DFT results

Crystal, Space group, System, experimental value, Method, Remark, Result
Al₆N₅As, "R32, #155", -, -, r2SCAN+rVV10, -, density ρ 2.975 g/cm³; avg. NN distance rNN 1.857 Å; unit-cell parameter a 5.668 Å; c lattice constant 18.47 Å; mean radius of the first coordination shell around the aluminum site 1.833 Å
HgSiN₂, "Pna2₁, #33", at 2.5 GPa, -, PBE, -, density ρ 8.632 g/cm³; avg. NN distance rNN 1.887 Å; smallest separation between any mercury atom and another atom 2.300 Å
PtSnS₂Se₂, "Pm, #6", -, -, PBE+D3(BJ), -, density ρ 6.963 g/cm³; avg. NN distance rNN 2.483 Å; unit-cell parameter a 5.358 Å; cell parameter along the b axis 3.723 Å; c lattice constant 6.407 Å; lattice angle β of the conventional cell 90.81 °
AlTa₂C MAX phase, "P6₃/mmc, #194", -, "density 11.82 g/cm³, a = 3.07, c = 13.8 Å (MAX phase)", r2SCAN, -, density ρ 11.65 g/cm³; avg. NN distance rNN 2.345 Å; unit-cell parameter a 3.078 Å; c lattice constant 13.93 Å; average distance from the Ta site to its 3 nearest neighbors 2.179 Å
CsRb₃Cl₃I, "Pm3̄m, #221", -1% uniaxial strain along [110], -, PBE, -, density ρ 2.974 g/cm³; avg. NN distance rNN 3.513 Å; minimum first-shell coordination distance d_min of Cl 3.513 Å; longest Cl–neighbour distance in the first coordination sphere 3.522 Å; ⟨ε⊥⟩ 0.317 %
monoclinic WZnO₄, -, -, "density 7.87 g/cm³, a = 4.689 Å (single crystal, 293 K, single-crystal X-ray diffraction, on the paper's own axes)", PBE, -, density ρ 7.580 g/cm³; avg. NN distance rNN 1.893 Å; unit-cell parameter a 4.738 Å; cell parameter along the b axis 5.818 Å; c lattice constant 4.979 Å; lattice angle β of the conventional cell 90.87 °
Cr₂CaPAs, "I4mm, #107", -, -, PBEsol, -, density ρ 5.188 g/cm³; avg. NN distance rNN 2.455 Å; unit-cell parameter a 3.871 Å; c lattice constant 10.68 Å; average distance from the Cr site to its 4 nearest neighbors 2.338 Å
HfSiTe, "P4/nmm, #129", -, "density 8.47 g/cm³ (calculated from lattice parameters), a = 3.67, c = 9.73 Å", PBE+D3(BJ), -, density ρ 8.852 g/cm³; avg. NN distance rNN 2.745 Å; unit-cell parameter a 3.640 Å; c lattice constant 9.463 Å; average distance from the Te site to its 4 nearest neighbors 2.894 Å
Sn₃HfO₈, "P2/m, #10", -, -, PBE, -, density ρ 7.277 g/cm³; avg. NN distance rNN 2.089 Å; unit-cell parameter a 4.840 Å; cell parameter along the b axis 3.228 Å; c lattice constant 9.676 Å; lattice angle β of the conventional cell 90.20 °
AgTiGe, "I4/mmm, #139", -, -, PBEsol, -, density ρ 7.742 g/cm³; avg. NN distance rNN 2.575 Å; unit-cell parameter a 3.751 Å; c lattice constant 13.92 Å; average distance from the Ti site to its 5 nearest neighbors 2.653 Å
CaBa₃Si₈, "Cmmm, #65", -, -, PBEsol, -, density ρ 3.981 g/cm³; avg. NN distance rNN 2.682 Å; unit-cell parameter a 8.344 Å; cell parameter along the b axis 9.723 Å; c lattice constant 6.959 Å; average distance from the Ca site to its 12 nearest neighbors 3.364 Å
PtRhCo₂, "P3m1, #156", -, -, PBEsol, -, density ρ 13.55 g/cm³; avg. NN distance rNN 2.536 Å; unit-cell parameter a 2.644 Å; c lattice constant 16.83 Å; average distance from the Co site to its 12 nearest neighbors 2.579 Å
AuCu3-type Sn₃Y, -, -, a = 4.667 Å (experimental value quoted from Kawashima et al.), r2SCAN, -, density ρ 7.130 g/cm³; avg. NN distance rNN 3.321 Å; unit-cell parameter a 4.697 Å; average distance from the Sn site to its 12 nearest neighbors 3.321 Å
ZrSeTe, "P6₃mc, #186", -, -, rev-vdW-DF2, -, density ρ 5.883 g/cm³; avg. NN distance rNN 2.778 Å; unit-cell parameter a 3.793 Å; c lattice constant 13.49 Å; average distance from the Zr site to its 6 nearest neighbors 2.819 Å
SeMoO₆, "P4/mmm, #123", -, -, PBE, -, density ρ 4.220 g/cm³; avg. NN distance rNN 1.874 Å; unit-cell parameter a 3.775 Å; c lattice constant 7.483 Å; average distance from the Se site to its 6 nearest neighbors 1.875 Å
L12 MnPd3, Pm-3m, -, -, PBE, -, density ρ 10.31 g/cm³; avg. NN distance rNN 2.773 Å; unit-cell parameter a 3.921 Å; average distance from the Pd site to its 12 nearest neighbors 2.773 Å
GePbC2, P-6m2, -, -, rev-vdW-DF2, -, density ρ 6.922 g/cm³; avg. NN distance rNN 2.042 Å; unit-cell parameter a 3.537 Å; average distance from the Pb site to its 3 nearest neighbors 2.042 Å
Mo₂HfN₃, "Cm, #8", -, -, PBE, -, density ρ 10.65 g/cm³; avg. NN distance rNN 2.186 Å; unit-cell parameter a 12.53 Å; cell parameter along the b axis 2.965 Å; c lattice constant 7.658 Å; lattice angle β of the conventional cell 115.3 °
NbCoS₄, "P6̄m2, #187", -, -, PBE+D3(BJ), -, density ρ 4.533 g/cm³; avg. NN distance rNN 2.350 Å; unit-cell parameter a 3.272 Å; c lattice constant 11.07 Å; average distance from the Co site to its 6 nearest neighbors 2.239 Å
FeCl₂, "C2/m, #12", -, "FeCl2 (CdCl2 type, R-3m): density 3.16 g/cm³ (artificial material)", rev-vdW-DF2, not the ground state, density ρ 3.398 g/cm³; avg. NN distance rNN 2.450 Å; unit-cell parameter a 6.217 Å; cell parameter along the b axis 3.448 Å; c lattice constant 6.142 Å; lattice angle β of the conventional cell 109.8 °
Hf₂GeO₆, "P3̄m1, #164", -, -, PBE, -, density ρ 9.299 g/cm³; avg. NN distance rNN 2.126 Å; unit-cell parameter a 3.536 Å; c lattice constant 8.667 Å; average distance from the Ge site to its 8 nearest neighbors 2.117 Å
Hf3ZrO8, Pmmm, -, -, PBEsol, -, density ρ 9.836 g/cm³; avg. NN distance rNN 2.175 Å; unit-cell parameter a 3.558 Å; cell parameter along the b axis 5.032 Å; c lattice constant 7.116 Å; average distance from the Zr site to its 8 nearest neighbors 2.189 Å
NbBiK₂O₆, "P4/mmm, #123", -, -, PBEsol, -, density ρ 5.791 g/cm³; avg. NN distance rNN 2.176 Å; unit-cell parameter a 4.088 Å; c lattice constant 8.170 Å; average distance from the Bi site to its 6 nearest neighbors 2.075 Å
TaWS4, P-6m2, -, -, rev-vdW-DF2, -, density ρ 7.394 g/cm³; avg. NN distance rNN 2.445 Å; unit-cell parameter a 3.250 Å; c lattice constant 12.10 Å; average distance from the S site to its 3 nearest neighbors 2.445 Å
spinel Cr₂FeO₄, -, -1% uniaxial strain along [110], "unstrained Cr2FeO4 (chromite, spinel, Fd-3m): density 5.09 g/cm³ (298 K)", PBEsol, -, density ρ 5.275 g/cm³; avg. NN distance rNN 1.953 Å; minimum first-shell coordination distance d_min of O 1.943 Å; longest O–neighbour distance in the first coordination sphere 1.984 Å; ⟨ε⊥⟩ 0.334 %
Al₄Pt, "Ccce, #68", -, -, PBEsol, -, density ρ 5.785 g/cm³; avg. NN distance rNN 2.537 Å; cell parameter along the b axis 11.54 Å; average distance from the Pt site to its 8 nearest neighbors 2.555 Å
Re₆SiGeC₂, "P4/mmm, #123", -, -, PBEsol, -, density ρ 15.61 g/cm³; avg. NN distance rNN 2.183 Å; unit-cell parameter a 4.038 Å; c lattice constant 8.103 Å; average distance from the Si site to its 12 nearest neighbors 2.822 Å
Co₃Mn₃N₈, "R3̄m, #166", -, -, PBE, -, density ρ 5.866 g/cm³; avg. NN distance rNN 1.856 Å; unit-cell parameter a 5.702 Å; c lattice constant 13.68 Å; average distance from the N site to its 4 nearest neighbors 1.921 Å
Pd₂GeSi, "Pm, #6", -, -, PBE, -, density ρ 8.487 g/cm³; avg. NN distance rNN 2.527 Å; unit-cell parameter a 6.201 Å; cell parameter along the b axis 3.428 Å; c lattice constant 8.665 Å; lattice angle β of the conventional cell 92.36 °
Tl2ZnCl4, P21, -, -, PBE, -, density ρ 4.564 g/cm³; avg. NN distance rNN 2.553 Å; unit-cell parameter a 7.184 Å; cell parameter along the b axis 7.325 Å; c lattice constant 9.009 Å; lattice angle β of the conventional cell 109.0 °
Fe₂ZnSe₄, "Fd3̄m, #227", -, -, PBE, not the ground state, density ρ 6.103 g/cm³; avg. NN distance rNN 2.429 Å; unit-cell parameter a 10.24 Å; average distance from the Fe site to its 6 nearest neighbors 2.423 Å
AlPd₃Pb₂, "R3̄m, #166", -, -, PBE, -, density ρ 10.88 g/cm³; avg. NN distance rNN 2.756 Å; unit-cell parameter a 5.728 Å; c lattice constant 12.26 Å; average distance from the Al site to its 6 nearest neighbors 2.628 Å